Computed values

formula & space group & case & theory & volume per atom [Å³/atom] & observed \\
\hline
SnNi₄Ca & Cmmm & - & r²SCAN+rVV10 & 14.9 & - \\
Ni₅Ta₃ & P4/mmm & - & PBE & 13.6 & - \\
CuK₂Se₂ & Pmm2 & spin polarisation off & r²SCAN & 28.4 & - \\
maricite-type sodium manganese orthophosphate & - & - & r²SCAN+U & 11.4 & volume = 11.46 Å³/atom (diffraction) \\
CsY2CuSe4 & Cmcm & - & r²SCAN+rVV10 & 26.9 & - \\
Li2ZnTiO4 & I-4 & - & HSE06 & 11.2 & - \\
LuSCl & Pmmn & - & PBE & 29.7 & - \\
silicon(IV) sulfide & P3₁21 & - & r²SCAN+rVV10 & 21.2 & SiS2 (I-42d): volume = 21.34 Å³/atom (diffraction) \\